We ran r2SCAN meta-GGA on ZrHfCSi(110) surface (#123) (7.5 Å slab) (remark: doubtful) and found that its work function is 4.7 eV.
When AlCu2Ta(110) surface (#99) (9.9 Å slab) is calculated with DFT (PBEsol), the surface energy is 2.1 J/m2.
We ran r2SCAN meta-GGA on S substituting for Se (S(Se)) in ZnPd5Se (#123) (1 out of 4) and found that its density of states within about 0.4 eV of the Fermi level is 0.335 states/eV per atom.
We ran SOGGA on Li2ZnSiS2Te2 (C2) and found that its energy of formation is -0.7 eV/atom.
When Sc substituting for Hf in Hf2GaAl3 (R-3m) (1 in 8) is calculated with r2SCAN meta-GGA, the density of states within about 0.4 eV of the Fermi level is 0.331 states/eV per atom.
When the (110) surface of ScHfCoZn (P4mm) (6.7 Å film) is calculated with DFT (PBEsol), the density of states within about 0.2 eV of the Fermi level is 0.862 states/eV per atom and the largest spin moment on one atom is 0.000 μB.
When Bi substituting for Pb (next to 1 Se and 5 Te) in Pb4SeTe3 (P-1) (1 in 16) is calculated with SevenNet-l3i5 (machine-learned potential), the substitution energy is 0.5 eV.
We ran r2SCAN meta-GGA on Pb substituting for Ti in TiAl3N4 (I4/mmm) (12.5% Pb) and found that its density of states within about 0.4 eV of the Fermi level is 0.293 states/eV per atom.
We ran MACE-MPA-0 (machine-learned potential) on a neutral vacant Al site (Va(Al)) in Al3FeLa3Si2 (#157) (27-atom cell, chemical potentials of the pure elements) and found that its defect formation energy is 1.7 eV.
When Si substituting for P (site 3 of 6) in In5Al2NP6 (P1) (1 in 12) is calculated with r2SCAN meta-GGA, the lattice constant a is 3.967 Å, the lattice constant b is 8.980 Å, the lattice constant c is 9.873 Å, the mean distance from the doped site to its 4 nearest neighbours is 2.486 Å and the change in volume per atom is 0.947 %.
When Ga substituting for Sb in ScNi2Sb (Fm-3m) (1 in 8) is calculated with DFT (PBEsol), the substitution energy is 0.0 eV.
We ran SevenNet-0+D3(BJ) (machine-learned potential) on Zn2SrK2Se3S (#8) (remark: doubtful: the cell and its end members may not have kept one structure) and found that its energy of mixing from K2SrZn2S4 and K2SrZn2Se4 in the C2/m structure is 7.279 meV/atom.
We ran r2SCAN meta-GGA on Ni4CaAsP2 (#123) and found that its lattice constant a is 3.895 Å and its lattice constant c is 7.267 Å.
When CoNa3O2 (#136) is calculated with HSE06 hybrid DFT, the lattice constant a is 9.363 Å, the lattice constant c is 4.623 Å, the density is 2.620 g/cm³, the mean distance to the nearest neighbour is 2.037 Å and the shortest distance between two atoms is 1.751 Å.
We ran HSE12s on strontium metaniobate (#55) and found that its calculated band gap is 4.3 eV. Experimentally, SrNb2O6 (P21/c) has a band gap of 4.18 eV (powder, UV-vis diffuse reflectance absorption edge).
When a neutral vacant Ag site (Va(Ag)) (next to 1 O and 1 S) in In2Ag2SO3 (#6) (32 atoms per supercell) is calculated with PBEsol+D3, the calculated gap between filled and empty levels is 0.000 eV.
We ran DFT (PBEsol) on Si substituting for Ge (Si(Ge)) in Rh3Ge2 (#164) (1 out of 12) (remark: doubtful) and found that its density of states within about 0.4 eV of the Fermi level is 0.311 states/eV per atom.
When GePtO4 (#65) is calculated with r2SCAN meta-GGA, the volume is 10 Å³/atom.
We ran r2SCAN meta-GGA on Rh substituting for Si (Rh(Si)) in chalcopyrite cadmium silicon arsenide (1 out of 8) (remark: doubtful) and found that its net spin moment of the cell is 0.999 μB and its largest spin moment on one atom is 0.383 μB.
We ran r2SCAN meta-GGA on a neutral vacant Ga site (Va(Ga)) in Al5GaSrBa4 (#187) (44-atom cell, chemical potentials of the pure elements) and found that its defect formation energy is 0.8 eV.
When a neutral vacant Ga site (Va(Ga)) in GaFeMn2 (#225) (32 atoms per supercell) is calculated with optB86b-vdW, the density of states within about 0.4 eV of the Fermi level is 1.109 states/eV per atom, the spin polarisation near the Fermi level is 27.39 %, the net spin moment of the cell is 51.73 μB and the largest spin moment on one atom is 2.479 μB.
When NbTa2AsP2 (#38) is calculated with r²SCAN+D3(BJ)-ATM+SOC (remark: doubtful: it includes the strain energy of another functional's geometry), the energy of formation is -1.0 eV/atom.
We ran DFT (PBEsol) on CuYSrSe3(010) surface (#11) (8.1 Å slab) and found that its ionization energy is 4.9 eV.
We ran r2SCAN meta-GGA on ZnCu2Y (#62) and found that its volume is 17 Å³/atom.
When Br substituting for O (Br(O)) in ruthenium dioxide (#136) (1 out of 16) is calculated with SevenNet-l3i5 (machine-learned potential), the substitution energy is 2.9 eV.
When In2RuMg (#63) is calculated with DFT (PBEsol), the volume is 19 Å³/atom.
We ran r2SCAN meta-GGA on Cu2Nb(11-20) surface (#191) (8.5 Å slab) and found that its density of states within about 0.2 eV of the Fermi level is 0.833 states/eV per atom.
When GaNi2V(100) surface (#139) (5.9 Å slab) is calculated with MGGAC, the density of states within about 0.2 eV of the Fermi level is 0.898 states/eV per atom.
We ran r2SCAN meta-GGA on a neutral vacant Ac site (Va(Ac)) in MnAc2O2Se2 (#2) (28 atoms per supercell) (remark: doubtful) and found that its calculated widest gap near the Fermi level is 0.817 eV.
We ran r2SCAN meta-GGA on a neutral Co vacancy in CrCo3 (P63/mmc) (24-atom cell) (remark: doubtful) and found that its density of states within about 0.4 eV of the Fermi level is 1.130 states/eV per atom, its spin polarisation near the Fermi level is -18.14 %, its net spin moment of the cell is 29.59 μB and its largest spin moment on one atom is 2.961 μB.
We ran HSE06 hybrid DFT on the (101) surface of BaZnSe2 (P42/m) (8.5 Å film) and found that its calculated smallest direct gap is 3.134 eV.
When a neutral H self-interstitial (H(i)) in Na2RbH3 (#71) (30 atoms per supercell) is calculated with DFT (PBEsol), the calculated widest gap near the Fermi level is 1.997 eV and the calculated gap between filled and empty levels is 0.553 eV.